Simulation summary

SevenNet-0 (machine-learned potential) predicts that ScGaO₂Se [P4mm, tetragonal] has an average volume per atom of 15.9 Å^3/atom.
r2SCAN gives In6GaAs3Sb4 [Cm] (at 4 GPa) a maximum distance from As to its first-shell neighbors of 2.622 angstrom and a ΔV/V_0 of -6.762 %.
LDA predicts that In₃Al₂P₄Sb [R3m, rhombohedral] (under biaxial strain of +3% in the (0001) plane) has a computed band gap of 0.00 eV.
HSE06+BSE gives CsNa₂CuO₂ [I4/mmm, tetragonal] an exciton binding energy (lowest direct state) of 1.228 eV and an E_X (lowest bright state) of 3.109 eV.
r2SCAN gives PbO2 [Pnnm] (remark: without LO-TO splitting) a highest phonon wavenumber at q = 0 (without LO–TO splitting) of 637 1/cm. In experiments on PbO2 (P42/mnm), the highest zone-centre phonon is 653 cm⁻¹ (Raman).
PBEsol gives Nb₄Rh₄Sn₃Sb [P4̄3m, cubic] (under biaxial strain of -1% in the (111) plane) (remark: without LO-TO splitting) a highest phonon wavenumber at q = 0 (without LO–TO splitting) of 233 1/cm.
PET-OMat-S (machine-learned potential) predicts that zircon-type gadolinium(III) arsenate (under +3.38% shear between [110] and [001]) has a strain energy per atom of 2.597 meV/atom and a tangential stress of 1.749 GPa.
r2SCAN predicts that BaFeRhP₂ [I4̄m2, tetragonal] (ε = +1% along [001], all other strain components zero) has a DOS within ~0.2 eV of E_F of 0.365 states/eV per atom.
PET-OMAD-S+D3(BJ) (machine-learned potential) gives Mo₂W₂Se₇S [Cm, monoclinic] an average volume per atom of 18.5 Å^3/atom.
HSE06+D3(BJ) predicts that Sn₂GeSSe₅ [P3m1, trigonal] has a computed band gap of 0.66 eV.
HSE06 gives Ge₃Si₅ [R3m, rhombohedral] a heat of formation of 0.02 eV per atom.
PBEsol gives Ga₃Al₂P₂Sb₃ [R3m, rhombohedral] (under biaxial strain of +1% in the (0001) plane) a strain energy per atom of 2.166 meV/atom and a mean in-plane stress σ_∥ (positive = tensile) of 1.361 GPa.
r2SCAN gives SnSiGe2 [R3m] (+3% biaxial strain in the (0001) plane) a DOS within ~0.2 eV of E_F of 0.044 states/eV per atom, a strain energy per atom of 19.33 meV/atom and a mean in-plane stress σ_∥ (positive = tensile) of 4.040 GPa.
PBEsol gives Li4CuSi [P4/mmm] (on the lattice of Au4CuSi) a bulk resistivity × MFP, c direction of 29.30 10⁻¹⁶ Ω m².
PBEsol gives InAlGaP₂Sb [Cm, monoclinic] a heat of formation of -0.19 eV per atom.
HSE06+D3 predicts that IBr [Cmcm] has a computed minimum direct band gap of 2.663 eV.
PBEsol predicts that cubic gallium(III) antimonide (at a pressure of 2 GPa) has a ν (Hill average) of 0.274, an aggregate compressional wave velocity V_P of 4.263 km/s, a S-wave velocity of the polycrystalline material of 2.380 km/s and an elastic Debye temperature θ_D of 261.2 K. In experiments on GaSb (F-43m) at ambient pressure, the Poisson's ratio is 0.248 (isotropic average of measured elastic constants), the longitudinal speed of sound is 4.3 km/s and the transverse speed of sound is 2.52 km/s. In experiments on GaSb (zincblende, F-43m) at ambient pressure, the Debye temperature is 270 K (80 K, calorimetric, specific heat).
PBEsol predicts that CsBrF6 [R-3m] has a lowest optical phonon frequency at Γ (imaginary shown as negative) of 26.03 1/cm, an average electronic part of the relative permittivity of 2.282, a direction-averaged n(0) of 1.510 and a birefringence Δn (n_e − n_o) of 0.006.
r2SCAN gives TiGe [P2₁3, cubic] (with the lattice vectors of CrGe) (remark: without LO-TO splitting) a highest phonon wavenumber at q = 0 (without LO–TO splitting) of 382 1/cm.
optB86b-vdW gives Mg2Al2S3Te2 [P-3m1] (-0.8% biaxial strain in the (0001) plane) an average volume per atom of 23.7 Å^3/atom.
PBEsol gives strontium monoxide [P6₃/mmc, hexagonal] (P63/mmc before relaxation) a lowest optical phonon frequency at Γ (imaginary shown as negative) of 124.7 1/cm, an average electronic part of the relative permittivity of 3.421, a direction-averaged n(0) of 1.850 and a birefringence Δn (n_e − n_o) of 0.015. In experiments on SrO (Fm-3m), the electronic permittivity is 3.31 (square of refractive index) and the refractive index is 1.87 (average index).
HISS gives Ca₂Pd₄SiGeAs₂ [Amm2, orthorhombic] a DOS within ~0.4 eV of E_F of 0.316 states/eV per atom.
r2SCAN predicts that 3C-carborundum (under biaxial strain of +1.5% in the (111) plane) (remark: without LO-TO splitting) has a highest phonon wavenumber at q = 0 (without LO–TO splitting) of 791 1/cm. In experiments on unstrained SiC (3C (zinc blende), F-43m), the highest zone-centre phonon is 797.5 cm⁻¹ (292 K, FTIR reflectance).
MACE-MPA-0 (machine-learned potential) predicts that CsY₂TlS₄ [P6̄m2, hexagonal] has a Hill shear modulus of 23.57 GPa, an aggregate Young's modulus Y (VRH) of 59.45 GPa, a c11 of 76.04 GPa, a c12 of 24.97 GPa, a c13 of 23.87 GPa and a c33 of 75.67 GPa.
r2SCAN predicts that Ti₆Ru₂CoNiCu₂ [I4mm, tetragonal] has a density of 7.287 g/cm³, an average nearest-neighbor distance of 2.606 angstrom, a lattice parameter a of 4.303 angstrom, a c lattice constant of 18.07 angstrom, an average distance between Co and its 8 nearest neighbours of 2.595 angstrom and an average distance between Ni and its 8 nearest neighbours of 2.594 angstrom.
M05 predicts that GaAl₂BN₄ [I4̄, tetragonal] (at a pressure of 2 GPa) has a computed band gap of 5.18 eV.
r2SCAN predicts that Zr₃Zn [I4/mmm, tetragonal] has a room-temperature resistivity of 44.2 uOhm cm.
r2SCAN gives TiAu₂Al [P6₃/mmc, hexagonal] a heat of formation of -0.42 eV per atom.
PET-MAD-S 1.6 (machine-learned potential) predicts that Cd₂Si₂PSbAs₂ [C2, monoclinic] has a lowest optical phonon frequency at Γ (imaginary shown as negative) of 48.99 1/cm.
N12 predicts that Ta₃W₂Mo [P2/m, monoclinic] has an average volume per atom of 16.5 Å^3/atom.
PBEsol gives Rb4HClBr2 [P2/m] a heat of formation of -1.46 eV per atom.
mBEEF gives Ag8BC3 [Pm-3m] (remark: doubtful: the cell and its end members may not have kept one structure) an alloy formation enthalpy from the Fm3̄m parent compounds Ag₂B and Ag₂C of -1.373 meV/atom.